DFT results

Formula & Symmetry & Theory & Largest local spin magnetic moment μ$_{spin}$ [μ_B] & Total energy with respect to the P63mc structure [meV/atom] & experiment \\
\hline
2H-barium manganite & P6$_{3}$/mmc & PBEsol & 2.683 & 0.36 & ordered moment = 1.31 μB (for Mn, 1.7 K, neutron powder diffraction) \\